DFT results

| compound | symmetry | case | functional | remark | result | observed |
|---|---|---|---|---|---|---|
| monoclinic F2 O9 Pd2 V4 | C2/m | - | DFT (r2SCAN) | - | largest on-site spin moment 1.250 μ_B | - |
| CsMnP3O9 | P-6c2 | - | PBE+U | - | largest on-site spin moment 4.670 μ_B | - |
| monoclinic Mn1 Ni1 P2 S6 | C2 | -2.4% biaxial strain in the (001) plane | rev-vdW-DF2 | - | largest on-site spin moment 4.005 μ_B; strain energy per atom 11.47 meV/atom; half-trace of the in-plane stress tensor (compression negative) -4.053 GPa | - |
| rutile MoO$_{2}$ | - | - | DFT (PBE) | doubtful | largest on-site spin moment 1.145 μ_B | - |
| orthorhombic Cr2 Ni3 O8 | Cmce | - | DFT (r2SCAN) | - | largest on-site spin moment 1.590 μ_B | - |
| monoclinic Ba4 O7 V2 | P2$_{1}$/c | - | PBE+U | - | largest on-site spin moment 1.830 μ_B | - |
| orthorhombic Na1 Ni1 O4 Sb1 | Imma | - | DFT (r2SCAN) | - | largest on-site spin moment 1.670 μ_B | - |
| MnMoO3F2 | Cmcm | - | PBE+U | - | largest on-site spin moment 4.660 μ_B | - |
| tetragonal Fe1 Gd2 In8 | P4/mmm | - | PBE+U | - | largest on-site spin moment 6.950 μ_B | - |
| orthorhombic Cr1 Ni1 O4 | Cmcm | -0.5% uniaxial strain along [100] | DFT (PBE) | - | largest on-site spin moment 1.483 μ_B | - |
| cubic CsMnF$_{3}$ | Pm-3m | - | hybrid DFT (HSE06) | - | largest on-site spin moment 4.619 μ_B | ordered moment = 4.77 μB (for Mn, 10 K, neutron powder diffraction) |
| alpha-FeF$_{3}$ | - | +1.12% shear strain between [11-20] and [1-100] | DFT (PBEsol) | - | largest on-site spin moment 4.004 μ_B; strain energy per atom 0.175 meV/atom; shear stress 0.454 GPa | unstrained FeF3 (rhombohedral, R-3c): ordered moment = 4.45 μB (for Fe, neutron diffraction) |
| NaMnZr2F11 | C2/m | - | DFT (r2SCAN) | - | largest on-site spin moment 4.640 μ_B | - |
| orthorhombic Ni3 O8 Sn1 Te1 | Fdd2 | - | PBE+U | - | largest on-site spin moment 1.780 μ_B | - |
| orthorhombic Nb1 O4 Ti1 | Pca2$_{1}$ | -2.4% biaxial strain in the (100) plane | DFT (PBEsol) | - | largest on-site spin moment 0.351 μ_B | - |
| MnBi2Te4 | - | sheet, +3% biaxial strain in its plane | DFT (PBEsol) | - | largest on-site spin moment 4.385 μ_B | - |
| tetragonal Au9 Gd1 Si2 | I4$_{1}$/amd | - | PBE+U | - | largest on-site spin moment 6.910 μ_B | - |
| Ni2HfMnO6 | R3 | on the lattice of Ni2HfTiO6 | RPBE | - | largest on-site spin moment 2.898 μ_B | - |
| trigonal Cu1 O6 Zn5 | P3m1 | - | DFT (PBE) | - | largest on-site spin moment 0.303 μ_B | - |
| rock-salt CrN | Fm-3m | - | HSE03 | not the ground state | largest on-site spin moment 2.809 μ_B | ordered moment = 2.4 μB (for Cr, in the orthorhombic phase below the Néel point, by neutron diffraction) |
| cubic F6 Fe1 Tl3 | Fm-3m | - | PBE+U | - | largest on-site spin moment 4.400 μ_B | - |
| CdMn2O4 | Fddd | - | PBE+U | - | largest on-site spin moment 3.870 μ_B | - |
| rhombohedral Au1 C2 Cr1 O6 | R-3 | - | DFT (LDA) | doubtful | largest on-site spin moment 2.698 μ_B | - |
| rhombohedral Ag1 Gd1 S2 | R3m | -3.6% biaxial strain in the (0001) plane, other dimensions held | DFT (PBE) | - | largest on-site spin moment 6.776 μ_B; strain energy per atom 28.08 meV/atom; half-trace of the in-plane stress tensor (compression negative) -4.867 GPa | - |
| tetragonal Co1 Eu2 O7 Si2 | P-42$_{1}$m | - | PBE+U | - | largest on-site spin moment 6.730 μ_B | - |
| kalininite (ZnCr$_{2}$S$_{4}$) | - | -1% uniaxial strain along [001] | DFT (PBE) | - | largest on-site spin moment 2.679 μ_B; strain energy per atom 0.490 meV/atom; uniaxial tensile stress (negative in compression) -0.874 GPa | - |
| MnGeO$_{3}$ ilmenite | - | +1.6% biaxial strain in the (0001) plane | DFT (PBEsol) | - | largest on-site spin moment 4.392 μ_B; strain energy per atom 5.613 meV/atom; half-trace of the in-plane stress tensor (compression negative) 5.625 GPa | unstrained MnGeO3 (R-3): ordered moment = 4.6 μB (for Mn, 4.2 K, time-of-flight neutron powder diffraction) |
| Mn3Ni5 | Im-3m | - | DFT (PBEsol) | - | largest on-site spin moment 3.270 μ_B | - |
| tetragonal Ni1 P1 Pd2 | I-4 | - | DFT (PBE) | - | largest on-site spin moment 0.000 μ_B | - |
| rhombohedral O6 Ti3 V1 | R3 | +2.25% uniaxial strain along [11-20], other dimensions held | DFT (PBEsol) | - | largest on-site spin moment 1.636 μ_B; strain energy per atom 4.864 meV/atom; uniaxial tensile stress (negative in compression) 7.308 GPa | - |
| VSeTe | - | sheet | DFT (PBEsol) | - | largest on-site spin moment 1.003 μ_B | - |
| monoclinic Ge3 Ni1 Zr3 | C2/m | - | DFT (PBE) | - | largest on-site spin moment 0.000 μ_B | - |